First-principles data

We ran HSE06 on Cu2GeS3 [Imm2] (-0.75% uniaxial deformation along [010]) (remark: doubtful) and found that its calculated minimum direct energy gap is 0.750 eV. In the lab, unstrained Cu2GeS3 (Cc) shows a band gap of 1.59 eV (exciton photoluminescence).
We ran rMS-RPBEl on Cs2AuScH6 [Cm] (remark: doubtful: it includes the strain energy of another functional's geometry) and found that its enthalpy of formation is -0.20 eV/atom.
We ran PET-OMAD-S (machine-learned potential) on TiHf2B6 [P6/mmm] and found that its arithmetic mean of the Voigt and Reuss shear moduli is 218.1 GPa, its E_VRH is 497.7 GPa, its elastic modulus C11 is 572.1 GPa, its elastic modulus C12 is 50.09 GPa, its elastic modulus C13 is 122.4 GPa and its elastic modulus C33 is 366.9 GPa.
When Rb2CdF2I2 [I4/mmm] (-0.5% biaxial strain in the (001) plane) is calculated with PBEsol (remark: without LO-TO splitting), the maximum zone-center phonon frequency (no LO-TO splitting) is 211 cm-1.
We ran PBEsol on SnSi6C [P3m1] (under 15 GPa) (remark: without LO-TO splitting) and found that its maximum zone-center phonon frequency (no LO-TO splitting) is 617 cm-1.
When EuGe2-type BaSi2 (under 0.5 GPa) is calculated with HSE06, the mean density of states in a window of roughly ±0.2 eV centred on EF is 0.187 states/eV per atom and the mean Fermi speed is 6.829 10⁵ m/s.
We ran PBEsol+D3(BJ) on CsCu3S2 [P-3m1] and found that its atomic volume is 24.1 Å^3/atom.
We ran PBEsol on Ag2AuSn2 [P3m1] (on the lattice of Pd2AuSn2) and found that its mean density of states in a window of roughly ±0.2 eV centred on EF is 0.337 states/eV per atom, its Drude plasma energy ħω_p averaged over directions is 6.611 eV, its Drude plasma frequency for light polarized in the basal plane is 7.124 eV, its intraband plasma energy for polarisation parallel to the c axis is 5.442 eV, its orientationally averaged ρλ figure of merit is 11.65 10⁻¹⁶ Ω m² and its bulk resistivity × MFP, basal plane is 10.31 10⁻¹⁶ Ω m².
When ordered Zr2Sn0.5Ge0.5 [Imma] is calculated with r²SCAN, the enthalpy of formation is -0.61 eV/atom.
When ZnIn [P63/mmc] is calculated with r²SCAN, the D_calc is 7.107 g/cm3, the average nearest-neighbor distance is 2.678 Å, the unit-cell parameter a is 4.387 Å, the lattice parameter c is 5.051 Å and the mean distance between the zinc site and the 8 closest atoms is 2.754 Å.
We ran SevenNet-l3i5 (machine-learned potential) on Ga4NP2Sb [R3m] (remark: without LO-TO splitting) and found that its maximum zone-center phonon frequency (no LO-TO splitting) is 449 cm-1.
When La2Co2SnSi [P4mm] is calculated with r²SCAN, the enthalpy of formation is -0.53 eV/atom.
We ran HSE12s on AlNbO4 [I41md] and found that its conduction-band effective mass is 1.68 m₀.
We ran HSE06+D3(BJ) on ordered YClI1.5Br0.5 [P1] (remark: without LO-TO splitting) and found that its maximum zone-center phonon frequency (no LO-TO splitting) is 261 cm-1.
When CaSnN2 [P4/nmm] is calculated with PBEsol (remark: doubtful), the average ε∞ is 7.041 and the isotropically averaged refractive index n(λ → ∞) is 2.654.
When BaP2O6 [P-31m] is calculated with r²SCAN, the D_calc is 4.625 g/cm3, the average nearest-neighbor distance is 1.815 Å, the unit-cell parameter a is 4.567 Å, the lattice parameter c is 5.869 Å and the mean distance between the barium site and the 6 closest atoms is 2.650 Å. In experiments on BaP2O6 (amorphous), the density is 3.66 g/cm³ (melt-quenched glass).
We ran r2SCAN+SOC on Ti4VMo3C4 [R3m] and found that its enthalpy of formation is -0.49 eV/atom.
When Ni2Ga2Al [P-3m1] is calculated with PBEsol+DMFT, the largest lasting magnetic moment of any d shell in the paramagnetic regime is 0.000 μ_B, the largest instantaneous d-electron local moment is 0.953 μ_B and the mass enhancement factor is 1.123.
We ran PBEsol on Lu2S [P4/nmm] and found that its bulk elastic modulus is 77 GPa.
When CS2 [R-3c] (at 8 GPa) is calculated with rVV10, the calculated minimum direct energy gap is 1.709 eV.
When ordered Mg0.2Zn0.8O [I4/m] is calculated with r²SCAN, the wavenumber of the lowest-lying optical phonon at the Brillouin zone centre (negative if imaginary) is 153.0 cm-1.
We ran SevenNet-0 (machine-learned potential) on TlHHfF6 [P1] and found that its arithmetic mean of the Voigt and Reuss shear moduli is 3.89 GPa, its E_VRH is 10.28 GPa, its polycrystalline Poisson's ratio ν (Hill average) is 0.322, its polycrystalline P-wave velocity is 1.725 km s⁻¹, its S-wave velocity of the polycrystalline material is 0.884 km s⁻¹ and its Debye temperature from elastic wave velocities is 111.5 K.
When WAlO4 [Cmmm] (+2.4% equibiaxial strain in (010)) is calculated with MACE-MPA-0 (machine-learned potential) (remark: doubtful: it relaxed to a cell whose proportions differ from the given one's by over 8%), the ΔE vs. the undeformed cell is 14.33 meV/atom and the ⟨σ∥⟩ (tension positive) is 8.760 GPa.
We ran HSE06+D3(BJ) on BiSbAlS4Br [Cm] (-0.8% equibiaxial strain in (001)) and found that its wavenumber of the lowest-lying optical phonon at the Brillouin zone centre (negative if imaginary) is 57.23 cm-1.